Computed values

[PET-OMat-S (machine-learned potential)] Mn-Fe-Pd compound MnFePd₆ in P4/mmm, +0.75% isotropic strain within the (001) plane: atomic volume = 15.0 A^3/atom
[PBE+D3] MgGeO₃ ilmenite, at a pressure of 2.5 GPa: atomic volume = 10.0 A^3/atom; vs expt.: MgGeO3 (R-3) at ambient pressure: volume 9.67 Å³/atom (diffraction)
[WC] Ti₅NiBSi₂ in Amm2, -1% isotropic strain within the (001) plane: atomic volume = 13.4 A^3/atom
[r²SCAN] lithium iron palladium oxide (Li₃Fe₃PdO₈) in R3̄m: atomic volume = 9.8 A^3/atom
[PBE] strontium lanthanum gallium oxide (SrLaGaO₄) in I4mm, -0.5% isotropic strain within the (100) plane: atomic volume = 13.7 A^3/atom
[PBE] tantalum phosphide (TaP) in P6̄m2, at a pressure of 10 GPa: atomic volume = 15.2 A^3/atom
[r²SCAN] MoOSe in P4/nmm: atomic volume = 15.6 A^3/atom
[PET-OMat-S+D3(BJ) (machine-learned potential)] Al₂AsSb in R3m: atomic volume = 25.9 A^3/atom
[PBEsol] rock-salt KF, +0.5% strain applied along the [111] axis: atomic volume = 18.7 A^3/atom; vs expt.: unstrained KF (Fm-3m): volume 19.11 Å³/atom (diffraction)
[PBEsol] yttrium gallium nitride (YGa₄N₅) in R3̄m: atomic volume = 10.4 A^3/atom
[PET-MAD-S 1.6 (machine-learned potential)] Nb-Mo-Pt-Al compound Nb₃Mo₃PtAl in Pmm2: atomic volume = 16.3 A^3/atom
[PBE] Co-In compound Co₃In₂ in R3̄m: atomic volume = 15.5 A^3/atom